orthorhombic Au2Ag6Bi (Immm, no. 71), +1.5% [100]/[001] shear strain | DFT-PBEsol | calculated band-gap energy 0.00 eV
trigonal NaLiZnS2 (P3m1, no. 156) | hybrid DFT (HSE06) | calculated band-gap energy 3.05 eV [observed: NaLiZnS2 (alloy, P-3m1): band gap = 3.41 eV (UV-Vis transmission)]
monoclinic Ba2LuInAu2Te6 (C2/m, no. 12) | PET-OMat-S (machine-learned potential) (remark: without LO-TO splitting) | highest Γ-point phonon frequency 151 cm⁻¹
orthorhombic Ba3CaTe2Se2 (Imm2, no. 44) | PET-MAD-S 1.6 (machine-learned potential) | K0 37 GPa
tetragonal Li2MnCl4 (I-4, no. 82), magnetic ordering: UUD | hybrid DFT (HSE06) | highest spin moment of any atom 4.510 μ_B | energy relative to the ferromagnetically initialized state -0.457 meV per Mn atom
monoclinic Cs4NiPtSe4 (Cm, no. 8) | SevenNet-l3i5 (machine-learned potential) | lowest zone-center optical phonon frequency (negative if imaginary) 13.93 cm⁻¹
orthorhombic C18Br6 (Fdd2, no. 43) | rVV10 | lowest zone-center optical phonon frequency (negative if imaginary) 14.07 cm⁻¹
NbZrW2C4 (P-1) | SCAN+rVV10 | DOS within ~0.4 eV of EF 0.355 states/eV per atom
Mg2Al2Se3Te2 (P-3m1) | PET-OMAD-S+D3(BJ) (machine-learned potential) | G_Hill 21.35 GPa | modulus of elasticity (Hill average) 54.49 GPa | C11 83.48 GPa | C12 31.51 GPa | C13 19.55 GPa | C33 63.46 GPa
tetragonal Na2MnSnSe4 (I-4, no. 82), +2.4% uniaxial deformation along [001] | DFT (r2SCAN) | highest spin moment of any atom 4.299 μ_B
trigonal HgInTeI (P3m1, no. 156), (0001) plane strained biaxially by -0.8% | r2SCAN+D3(BJ) | volume per atom 36.4 Å3/atom
rhombohedral BaPbCl (R-3m, no. 166) | vdW-DF3-opt1 | volume per atom 34.3 Å3/atom
orthorhombic C2H6Br5SeTa (Cmc2_1, no. 36) | r2SCAN+D3(BJ) | lattice constant a 8.459 angstrom | b 12.28 angstrom | lattice parameter c 11.45 angstrom | crystal density 3.850 g cm⁻³ | nearest-neighbor distance averaged over all atoms 1.699 angstrom | shortest H nearest-neighbour distance 1.085 angstrom
CaRhIn (Pnma) | DFT (r2SCAN) | DOS within ~0.4 eV of EF 0.488 states/eV per atom | G_Hill 25.10 GPa | modulus of elasticity (Hill average) 67.97 GPa | Poisson's ratio (Voigt–Reuss–Hill average) 0.354 | polycrystalline longitudinal sound velocity 4.117 km s⁻¹ | transverse sound velocity vt of the polycrystalline aggregate 1.958 km s⁻¹
trigonal RuMo4Ni (P3m1, no. 156), under 7.5 GPa pressure | CHGNet 0.3.0 (machine-learned potential) | volume per atom 14.5 Å3/atom
tetragonal MnCoHfSi2 (I-4m2, no. 119) | MACE-MPA-0 (machine-learned potential) (remark: doubtful: it relaxed to a cell whose proportions differ from the given one's by over 8%) | C44 95.04 GPa | Poisson's ratio (Voigt–Reuss–Hill average) 0.284 | polycrystalline longitudinal sound velocity 5.753 km s⁻¹ | transverse sound velocity vt of the polycrystalline aggregate 3.161 km s⁻¹ | elastic-constant Debye temperature TD 435.9 K